With PBEsol, we obtain for MoCSi (No. 107) (under biaxial strain of -1.6% in the (001) plane) an average DOS within approximately ±0.2 eV of the Fermi level of 0.412 states/eV per atom, a mean carrier speed at the Fermi energy of 4.913 10⁵ m/s, a strain energy E$_s$ of 7.010 meV/atom and an average of the two in-plane principal stresses (tension taken as positive) of -6.315 GPa. Calculations on Na$_2$NiO$_2$ (No. 139) with AM05 yield a magnetic moment per atom of 0.40 μB/atom. With LDA, we obtain for LaCu2Si2 (I4/mmm) (+3% uniaxial strain along [110]) a cell volume per atom of 16.5 Å³ per atom. With PBE, we obtain for ordered Mg$_{0.375}$Cd$_{0.625}$O (No. 6) (remark: doubtful) a direction-averaged hole mass m$_h$ (harmonic mean) of 0.544 m_e. With LDA, we obtain for cubic Ca$_2$Ge a Poisson's ratio (Hill) of 0.234, an isotropic aggregate V$_P$ of 5.089 km s⁻¹, an isotropic aggregate V$_S$ of 3.001 km s⁻¹ and a Debye characteristic temperature from elastic data of 320.2 K. Calculations on ordered GaP$_{0.6}$As$_{0.4}$ (No. 160) with revPBE+D3(BJ) (remark: doubtful: it includes the strain energy of another functional's geometry) yield a heat of formation of -0.32 eV/atom. Calculations on In2GeSiO7 (Cm) (+2.25% shear strain between [001] and [010]) with PBEsol yield a computed E$_{gap}$ of 2.50 eV. With GLLB-SC, we obtain for Ga$_3$P$_2$As (No. 156) (under an applied pressure of 4 GPa) a computed E$_g$ (direct) of 2.361 eV. Calculations on CsNaCl2 (Cmcm) with HSE06@PBE yield a computed E$_{gap}$ of 5.94 eV. Calculations on Ca$_2$TiSiO$_6$ (No. 225) (under biaxial strain of +3% in the (001) plane) with r²SCAN+D3(BJ) yield an electron effective mass of 1.17 m_e. Calculations on rock-salt YP (Fm-3m) with MACE-MPA-0 (machine-learned potential) yield a Hill-averaged shear modulus G$_H$ of 62.25 GPa, an isotropic Young's modulus in the Voigt–Reuss–Hill (VRH) scheme of 152.8 GPa, a stiffness matrix element C11 of 215.4 GPa, a stiffness matrix element C12 of 32.50 GPa and a stiffness matrix element C44 of 47.90 GPa. Calculations on V$_2$NbN$_3$ (No. 187) with PBE yield a cell volume per atom of 9.5 Å³ per atom. Calculations on YSc$_2$InN$_4$ (No. 1) with PET-OMat-S (machine-learned potential) yield a Hill-averaged shear modulus G$_H$ of 110.8 GPa, an isotropic Young's modulus in the Voigt–Reuss–Hill (VRH) scheme of 272.4 GPa, a Poisson's ratio (Hill) of 0.230, an isotropic aggregate V$_P$ of 7.443 km s⁻¹, an isotropic aggregate V$_S$ of 4.410 km s⁻¹ and a Debye characteristic temperature from elastic data of 622.6 K. With PBE, we obtain for Mn$_2$Fe$_2$PtNi$_5$ (No. 99) (+1% axial strain in the [001] direction) a cell length a of 2.644 Å, a cell parameter along the c axis of 17.48 Å, a mass density of 9.653 g/cc, a nearest-neighbor distance averaged over all atoms of 2.537 Å, a minimum first-shell distance around Pt of 2.644 Å and a longest Pt bond length in the first coordination shell of 2.672 Å. With HSE06, we obtain for ordered W$_{0.5}$Mo$_{0.5}$Te$_2$ (No. 187) a computed E$_g$ (direct) of 1.368 eV. Calculations on TiO$_2$ (No. 14) (in the HfO$_2$ lattice) with PBEsol yield a computed E$_g$ (direct) of 2.659 eV. In experiments on unstrained TiO2 (anatase, I41/amd), the smallest direct gap is 3.5 eV. With EAM (force field), we obtain for TiWAl$_6$ (No. 12) (remark: doubtful: it relaxed to a cell whose proportions differ from the given one's by over 8%; without LO-TO splitting) a highest Γ-point phonon frequency of 288 cm⁻¹. With PBEsol, we obtain for ordered ZnS$_{0.6}$Se$_{0.4}$ (No. 160) an electron effective mass of 0.14 m_e. Calculations on KPdIn (No. 216) with SevenNet-0 (machine-learned potential) (remark: without LO-TO splitting) yield a highest Γ-point phonon frequency of 147 cm⁻¹. Calculations on Au3Mg (Pm-3m) with PBE yield a heat of formation of -0.40 eV/atom. Calculations on Au5Sn (R32) (-0.75% biaxial strain in the (0001) plane) with PBE yield a cell length a of 5.124 Å, a cell parameter along the c axis of 14.87 Å, a mass density of 16.26 g/cc, a nearest-neighbor distance averaged over all atoms of 2.935 Å, a minimum first-shell distance around Sn of 2.959 Å and a longest Sn bond length in the first coordination shell of 3.018 Å. Experiment gives unstrained Au5Sn (ζ', hcp, R32) a density of 17.08 g/cm³. Experiment gives unstrained Au5Sn (R32) a = 5.092, c = 14.333 Å (diffraction). Calculations on ordered Ga$_{0.625}$Al$_{0.375}$N (No. 8) (Cm ordering, 50% unlike pairs) with MS2 (remark: doubtful: it includes the strain energy of another functional's geometry) yield a total-energy difference E − E(ordered P3m1) of -2.241 meV/atom. With PBE, we obtain for ordered GaP$_{0.25}$As$_{0.25}$Sb$_{0.5}$ (No. 1) (Cm ordering, 54% unlike pairs) a cell volume per atom of 25.9 Å³ per atom. Calculations on Pd$_4$VSi (No. 59) with r²SCAN (remark: not the ground state) yield a magnetic moment per atom of 0.33 μB/atom. Calculations on ordered Cd$_{0.5}$Zn$_{0.5}$Te (No. 156) with B3PW91 yield a computed E$_g$ (direct) of 1.953 eV. With PBE+U, we obtain for Li$_2$GdIn$_4$ (No. 62) a magnetic moment per atom of 1.04 μB/atom. With vdW-DF-cx, we obtain for Pt8GeSi7 (Pm) (+1.2% biaxial strain in the (001) plane) an average DOS within approximately ±0.4 eV of the Fermi level of 0.262 states/eV per atom. Calculations on CaTiO$_3$ (No. 221) (in the SrTiO$_3$ lattice) with PBE yield a computed E$_{gap}$ of 1.81 eV. As measured, unstrained CaTiO3 (Pnma) has a band gap of 3.5 eV (powder). Calculations on YIn7N8 (Cmmm) with SevenNet-0 (machine-learned potential) (remark: without LO-TO splitting) yield a highest Γ-point phonon frequency of 473 cm⁻¹. Calculations on α-MnTe (in the CrTe lattice) with PBE yield a nearest-neighbor distance averaged over all atoms of 2.854 Å and a mean Mn-site bond distance (CN = 8) of 2.925 Å. Calculations on Al8As7P (Pmm2) with GFN1-xTB (tight binding) (remark: without LO-TO splitting) yield a highest Γ-point phonon frequency of 407 cm⁻¹. Calculations on graphite (C) (P63/mmc) with LDA yield a cell volume per atom of 8.6 Å³ per atom. Measurements on it find a volume of 8.82 Å³/atom (diffraction).